Task: estimate the r2SCAN result for NaV3O7 (sodium vanadium oxide) (Pnma).
Answer: ρ 3.49 g cm⁻³, decomposition energy (negative if stable) 37 meV/atom and cohesive energy 5.73 eV/atom

Q: What does r2SCAN give for intermetallic TiMnIr2 (P4/mmm)?
A: The mean atomic volume is 14 Å³ per atom.

Q: What does r²SCAN+rVV10 give for the (01-12) facet of Li2Pb2S3 (lithium lead sulfide) (R-3m)?
A: The γ_surf is 0.5 J m-2.

Task: estimate the r²SCAN+rVV10 result for ordered MgTe0.2Se0.8 (I-4m2).
Answer: calculated Eg (direct) 2.67 eV

Q: What does r2SCAN give for the (001) surface of Ca3Zn3Ga2 (Cmcm)?
A: The γ_surf is 0.8 J m-2.

Task: estimate the r2SCAN result for CdIn2Se2S2 (F-43m).
Answer: net spin moment 0.0 Bohr magnetons per atom

Task: estimate the r²SCAN+rVV10 result for CsErCdTe3 (cesium erbium cadmium telluride) (Cmcm).
Answer: equilibrium crystal shape (ECS) elongation 1.05, Wulff shape flatness 1.583, percentage area of the main crystallographic form in the equilibrium habit 30 %, average surface energy of the equilibrium crystal shape 0.39 J m-2, 5 nm particle formation energy -1.167 eV/atom and sphericity of the Wulff shape 0.88

Task: estimate the HSE06 result for Y2Mo4O15 (yttrium molybdenum oxide) (P21/c).
Answer: calculated band gap 4.8 eV
Experimentally, Y2Mo4O15 (P21/c) has a band gap of 3.5 eV (monoclinic, powder, UV-vis diffuse reflectance).

Q: What does r2SCAN give for Ca3AsP2 (P-62m)?
A: The calculated Eg (direct) is 1.38 eV.

Q: What does HSE06 give for CdInAsS (Pca21)?
A: The calculated band gap is 1.2 eV.

Task: estimate the r²SCAN+rVV10 result for rock-salt europium telluride.
Answer: maximum local magnetic moment 6.89 μ_B, Js 1.18 T, abs(P(EF)) 99 % and energy change from FM to the most stable non-FM ordering 11 meV per magnetic atom
In experiments on it, the ordered moment is 6.94 μB (NaCl type, for Eu, extrapolated to 0 K).

Q: What does PBEsol give for the Hf6CN2 (2-1-11) surface (P-31m)?
A: The electron work function is 4.0 eV.

Q: What does PBEsol give for Ta2VO6 (tantalum vanadium oxide) (P42/mnm)?
A: The mean atomic volume is 11 Å³ per atom.
When it is measured, the volume is 11.05 Å³/atom (diffraction).

Q: What does HSE06, as a correction to r²SCAN+rVV10 give for the (100) facet of potassium metaantimonate (KSbO3) (Fd-3m)?
A: The IP_HSE06 is 8.09 eV and the E_vac − E_CBM (HSE06, most stable face) is 4.88 eV.

Q: What does r²SCAN+rVV10 give for intermetallic SrMg6Al2 (R-3m)?
A: The net spin moment is 0.0 Bohr magnetons per atom.

Task: estimate the r2SCAN result for Hf2NiGe2 (C2/m).
Answer: net spin moment 0.0 Bohr magnetons per atom

Task: estimate the HSE06 result for K3Cu3As2 (R-3m).
Answer: mean atomic volume 25 Å³ per atom

Task: estimate the r2SCAN result for CuGe12Si16Sb3 (P1).
Answer: net spin moment 0.0 Bohr magnetons per atom

Task: estimate the r2SCAN result for Sr2Pt3 (Cmce).
Answer: elastic shear modulus 35 GPa and modulus of elasticity 92 GPa

Q: What does the study of adsorption in the RPA (on RPBE's orbitals and r²SCAN's structures) give for the (001) facet of Ba3Sn2O7 (barium tin oxide) (I4/mmm) (sites: 1)?
A: The RPA adsorption energy of H is 0.98 eV.

Task: estimate the r2SCAN result for Th3AsN3 (R-3).
Answer: bulk modulus B 105 GPa

Task: estimate the r2SCAN result for Zr8C3N4 (I4/mmm).
Answer: formation energy from the elements -1.5 eV/atom

Task: estimate the r²SCAN+rVV10 result for Sc2GeSe (R-3m).
Answer: elastic shear modulus 52 GPa and modulus of elasticity 128 GPa

Task: estimate the r2SCAN result for Mg2InSbN4 (Pc).
Answer: ρ 5.07 g cm⁻³, decomposition energy (negative if stable) 8 meV/atom and cohesive energy 3.88 eV/atom